Computed values

IBr in Cmcm
functional: HSE06+D3
V/N: 35.8 Å^3/atom

FeSb$_{2}$ in Pnnm, no. 58
functional: PBEsol
V/N: 19.3 Å^3/atom
experiment: volume 20.32 Å³/atom (diffraction)

TiAu$_{2}$Cu$_{2}$S$_{4}$ in P4$_{2}$/mcm, no. 132
functional: r2SCAN+rVV10
V/N: 23.1 Å^3/atom

VTiO$_{4}$ in Aem2, no. 39
functional: r2SCAN
frequency of the lowest Γ-point optical mode: -64 cm⁻¹

AuBa$_{2}$P in I4$_{1}$/amd, no. 141
functional: HSE06
theoretical E$_{g}$ (direct): 1.24 eV

Sc2HfB4O in R-3m, (01-18) surface
functional: r2SCAN
E$_{vac}$ − E$_{F}$: 3.48 eV

ordered Hf$_{0.75}$Zr$_{0.25}$O$_{2}$ in P$\bar{1}$, no. 2
functional: r2SCAN
net magnetic moment μ: 0.00 μB per atom

Ag2MgGeSe4 in I-42m, temperature: 900, bands: hse06, carriers: holes, doping: 19
functional: AMSET without the carriers' screening of phonons (r2SCAN's bands fitted to HSE06's, with spin-orbit coupling)
p-type carrier mobility at 900 K computed with AMSET: 6 cm2/V·s
AMSET hole mobility along the second-best axis at 900 K: 6 cm2/V·s
ratio of POP to total scattering rate for holes in the pristine crystal at T = 900 K: 90 %
intrinsic hole–polar-phonon scattering rate at 900 K: 224.2 per ps
μ$_{p}$ from AMSET at 900 K and 10¹⁹ holes/cm³: 5 cm2/V·s
AMSET electrical conductivity at 900 K for a hole concentration of 10¹⁹ cm⁻³: 8 S/cm

ScZnCuTl$_{2}$Te$_{4}$ in R3m, no. 160
functional: HSE06
theoretical bandgap: 0.79 eV

Rh2O3(II)-type Fe$_{2}$O$_{3}$ in Pbcn, no. 60
functional: r2SCAN+U
thermal-conductivity-weighted median phonon mean free path Λ$_{50}$ at 300 K (Boltzmann transport, r2SCAN with Hubbard U): 39.2 nm
relative weight of four-phonon processes in the scattering of heat-conducting phonons at 300 K (r2SCAN+U Boltzmann transport): 4.2 %

W$_{3}$NaTe$_{3}$ in C2/m, no. 12
functional: r2SCAN+rVV10
V/N: 26.9 Å^3/atom

VLaO$_{4}$ in I4$_{1}$/amd, no. 141, temperature: 300
functional: Boltzmann equation in PET-MAD, on a structure that the potential relaxed and DFT didn't
directionally averaged lattice contribution to the thermal conductivity at 300 K (MLFF + BTE): 7.18 W/(m·K)
highest principal lattice thermal conductivity at 300 K from the Peierls–Boltzmann equation with a machine-learned force field: 9.97 W/(m·K)
lowest principal lattice thermal conductivity (LTC) at 300 K from a phonon BTE calculation with a machine learning potential (MLP): 5.79 W/(m·K)
lattice thermal conductivity anisotropy ratio κ$_{max}$/κ$_{min}$ at 300 K (BTE, machine-learned potential): 1.72
mean lattice contribution to the thermal conductivity at 300 K with all elements monoisotopic (Boltzmann equation, machine-learnt potential): 7.19 W/(m·K)
average phonon linewidth as a percentage of frequency at 300 K from a BTE calculation with a machine learning potential (MLP): 2.07 %